{"formula": "YAlO3", "sg": "R-3c", "xc": "DFT-r2SCAN", "structural energy difference relative to the Pnma form [meV/atom]": 25.92}
{"formula": "NbMoCo6", "sg": "P-6m2", "case": "2.5 GPa", "xc": "PW91", "density of states within about 0.2 eV of the Fermi energy [states/eV per atom]": 0.953}
{"formula": "C49 TiSi2", "sg": "Cmcm", "expt.": "density = 3.9 g/cm³ (C49); TiSi2 (Cmcm): a = 3.55, b = 13.49, c = 3.55 Å (film, X-ray diffraction, on the paper's own axes)", "xc": "DFT-PBEsol", "lattice constant a [Å]": 3.517, "lattice parameter b [Å]": 13.35, "c lattice constant [Å]": 3.556, "crystallographic density Dx [g/cm3]": 4.139, "mean nearest-neighbour distance [Å]": 2.486, "minimum first-shell coordination distance d_min of Si [Å]": 2.394}
{"formula": "PtNi3GeSi3", "sg": "Pm", "xc": "DFT-r2SCAN", "remark": "doubtful: it includes the strain energy of another functional's geometry", "heat of formation [eV per atom]": -0.46}
{"formula": "Cu3S4", "sg": "Fd-3m", "case": "lattice parameters set to Co3S4 values", "xc": "SCAN", "density of states within about 0.4 eV of the Fermi energy [states/eV per atom]": 0.666}
{"formula": "MgAl2SnO6", "sg": "R32", "xc": "rigid-ion Morse (force field)", "volume per atom [A^3/atom]": 9.6}
{"formula": "Ta2TiN3", "sg": "P-6m2", "case": "4 GPa", "xc": "AM05", "calculated E_gap [eV]": 0.00}
{"formula": "As4P3Cl3", "sg": "Pc", "case": "under biaxial strain of +1.5% in the (001) plane", "xc": "PBE+D3", "directionally averaged hole effective mass (harmonic mean) [m0]": 1.402}
{"formula": "Hf2ZrAl", "sg": "Pmm2", "xc": "DFT-PBE", "density of states within about 0.2 eV of the Fermi energy [states/eV per atom]": 0.902, "average Fermi velocity [10⁵ m/s]": 2.588}
{"formula": "PbNiCl4", "sg": "C2/m", "case": "biaxially strained by -4.5% in the (100) plane, cell otherwise fixed", "xc": "rev-vdW-DF2", "total magnetic moment per atom [μB/atom]": 0.33}
{"formula": "Ba2LaNbO6", "sg": "C2/m", "case": "-1% biaxial strain in the (001) plane", "xc": "DFT-PBE", "strain energy [meV/atom]": 1.744, "avg. in-plane stress (+ = tension) [GPa]": -1.718}
{"formula": "W4Se3Te5", "sg": "Pm", "case": "+1.5% biaxial strain in the (001) plane", "xc": "PBE+D3(BJ)", "density of states within about 0.4 eV of the Fermi energy [states/eV per atom]": 0.282, "strain energy [meV/atom]": 5.974, "avg. in-plane stress (+ = tension) [GPa]": 2.831}